DFT results

Ni2Co6Ru (No. 71) by GAM -> net magnetic moment μ 1.44 Bohr magnetons per atom
ZrHfN2 (No. 166) by DFT (r2SCAN) -> volume 11.8 Å3/atom
Al2Sr3O6 (No. 139), under biaxial strain of +1.2% in the (100) plane by MS0 -> computed band gap 2.55 eV [measured: unstrained Al2Sr3O6 (Pa-3): band gap 6.3 eV]
LaFCl2 (P63/mmc), -0.8% biaxial strain in the (0001) plane by HSE06+BSE (remark: doubtful) -> binding energy E_b of the lowest-energy direct exciton 1.410 eV, lowest bright exciton energy 4.817 eV, n_BSE(589 nm) 1.863
CMn2 (No. 164) by hybrid DFT (HSE06) -> net magnetic moment μ 1.99 Bohr magnetons per atom
ZnSn4Te5 (No. 79) by PET-OMAD-S (machine-learned potential) -> Hill-averaged shear modulus G_H 19.53 GPa, Young's modulus (Voigt–Reuss–Hill average) 50.41 GPa, elastic constant C11 89.96 GPa, elastic constant C12 34.76 GPa, elastic constant C13 8.22 GPa, elastic constant C33 83.33 GPa
CuCrTa2 (No. 123) by vdW-DF -> density of states within about 0.2 eV of the Fermi energy 0.948 states/eV per atom, avg. Fermi velocity v_F 2.864 10⁵ m/s
Zr3O (No. 155) by DFT (PBEsol) -> computed band gap 0.00 eV
AlCo8 (No. 139), AFM, alternating (001) planes by DFT (PBEsol) -> density of states within about 0.4 eV of the Fermi energy 2.096 states/eV per atom, largest on-site spin moment 0.000 μ_B, total energy with respect to the ferromagnetically initialised solution 130.3 meV per Co atom
alpha-Li3N, under biaxial strain of -1% in the (0001) plane by r2SCAN+D4 -> lowest zone-center optical phonon frequency (negative if imaginary) -73.97 1/cm, mean electronic dielectric constant ε_∞ 5.114, polarization-averaged long-wavelength refractive index 2.261 [measured: unstrained Li3N (P6/mmm): refractive index 2.12 (at 589 nm)]
C6H8N2O2 (No. 14) by rVV10 -> effective mass of electrons 2.50 m_e
SiS2 (No. 205) by r2SCAN+D3(BJ) -> volume 15.4 Å3/atom [measured: SiS2 (I-42d): volume 21.34 Å³/atom (diffraction)]
V2Co4Si3Ge (No. 38) by PET-OMat-S (machine-learned potential) -> E_form -0.26 eV atom⁻¹
RhCaSr2S6 (No. 14) by DFT (r2SCAN) -> E_form -1.46 eV atom⁻¹
Al3InS4 (No. 186) by PBEsol+D3(BJ) -> volume 21.4 Å3/atom
InAuSe2 (No. 166) by DFT (PBEsol) -> density of states within about 0.2 eV of the Fermi energy 0.110 states/eV per atom, elastic constant C11 56.66 GPa, elastic constant C12 30.03 GPa, elastic constant C13 45.87 GPa, elastic constant C33 200.3 GPa, elastic constant C44 3.05 GPa